Calculations on indium mononitride (InN) in F-43m with r2SCAN meta-GGA yield an atomic volume of 15.6 Å3/atom. Experiment gives InN (P63mc) a volume of 15.39 Å³/atom (diffraction).
With PET-OMat-S (machine-learned potential), we obtain for MnFe in P4/mmm an atomic volume of 11.1 Å3/atom.
With DFT-LDA, we obtain for Ge5Si3 in Cm (+1% biaxial strain in the (001) plane) an atomic volume of 21.7 Å3/atom.
Calculations on AuInO in Cmme with DFT (PBEsol) yield an atomic volume of 19.7 Å3/atom.
With DFT (PBEsol), we obtain for FeCr5Se3Te3 in P3m1 ((0001) in-plane biaxial strain of -0.5%) an atomic volume of 18.3 Å3/atom.
With revPBE, we obtain for GaInAsSb in R3m an atomic volume of 31.4 Å3/atom.
Calculations on Sn4Cu3Au4Pd in C2/m with PET-OMAD-S (machine-learned potential) yield an atomic volume of 17.9 Å3/atom.
Calculations on Pb3Ge5 in C222 with SevenNet-l3i5 (machine-learned potential) yield an atomic volume of 24.8 Å3/atom.
Calculations on Ru4Pt in P-3m1 (-1% biaxial strain in the (0001) plane) with PET-OMat-S (machine-learned potential) yield an atomic volume of 14.0 Å3/atom.
With DFT (PBE), we obtain for Mg3PbS4 in R3m an atomic volume of 25.8 Å3/atom.
Calculations on CuAu-type GaInAs2 with PET-OMat-S (machine-learned potential) yield an atomic volume of 26.7 Å3/atom.
Calculations on silicon(IV) oxide (SiO2) in I4_1/amd with SevenNet-l3i5 (machine-learned potential) yield an atomic volume of 8.8 Å3/atom. Experimentally, SiO2 (P3221) has a volume of 12.56 Å³/atom (diffraction).
With r2SCAN meta-GGA, we obtain for Ni3Ru3Sc2C2 in P-4m2 ((001) in-plane biaxial strain of -2%) an atomic volume of 12.1 Å3/atom.
Calculations on niobium(III) nitride (NbN) in I4_1md with MACE-MPA-0 (machine-learned potential) yield an atomic volume of 11.0 Å3/atom. As measured, NbN (Fm-3m) has a volume of 10.47 Å³/atom (diffraction).
With DFT (PBEsol), we obtain for Zr4CN3 in Pm-3m ((001) in-plane biaxial strain of +1.2%) an atomic volume of 12.3 Å3/atom.
Calculations on ScInN2 in R-3m with RPBE yield an atomic volume of 12.5 Å3/atom.
Calculations on zinc-blende vanadium(III) nitride in F-43m with DFT (PBEsol) (remark: not the ground state) yield an atomic volume of 10.6 Å3/atom. Measurements on VN (Fm-3m) find a volume of 8.79 Å³/atom (diffraction).
Calculations on iridium monosilicide (IrSi) in Pm-3m with DFT (PBE) yield an atomic volume of 13.6 Å3/atom. Measurements on IrSi (Pnma) find a volume of 13.99 Å³/atom (diffraction).
With DFT (PBEsol), we obtain for Ni3Co2Si10 in I4/mmm ((001) in-plane biaxial strain of -1.5%) an atomic volume of 12.5 Å3/atom.
With MACE-MPA-0 (machine-learned potential), we obtain for TaTiO4 in P-4m2 an atomic volume of 10.5 Å3/atom.
With DFT (PBE), we obtain for CuAu-ordered GaInSb2 an atomic volume of 33.7 Å3/atom.
Calculations on SnHgSeTe in Pmm2 (-1% uniaxial strain along [001]) with SCAN yield an atomic volume of 28.3 Å3/atom.
Calculations on Sc2InAl3Cu3O12 in Cm with DFT (PBEsol) yield an atomic volume of 10.8 Å3/atom.
With PET-OMAD-S (machine-learned potential), we obtain for In2PAs in P-4m2 (under 2 GPa) an atomic volume of 26.0 Å3/atom.
With rev-vdW-DF2, we obtain for Mo4STe7 in P3m1 an atomic volume of 24.3 Å3/atom.
Calculations on MoTaAs3 in C2/m (-0.5% uniaxial strain along [100]) with PET-MAD-S 1.6 (machine-learned potential) yield an atomic volume of 18.5 Å3/atom.
With MACE-MPA-0 (machine-learned potential), we obtain for RbYOS in Pmm2 an atomic volume of 28.4 Å3/atom.
Calculations on HfSi4C5 in I-4 with DFT (PBE) yield an atomic volume of 11.4 Å3/atom.
Calculations on GeSi7 in Pm with PET-OMat-S (machine-learned potential) yield an atomic volume of 20.8 Å3/atom.
Calculations on olivine-type lithium manganese arsenate (uniaxial strain ε = +0.5% along [001]) with PET-OMat-S (machine-learned potential) (remark: not the ground state) yield an atomic volume of 12.1 Å3/atom.
Calculations on TiZrHf2Se8 in I-42m with DFT (PBEsol) yield an atomic volume of 22.9 Å3/atom.
With EAM (force field), we obtain for AgNiPd2 in F-43m (under 10 GPa) an atomic volume of 13.9 Å3/atom.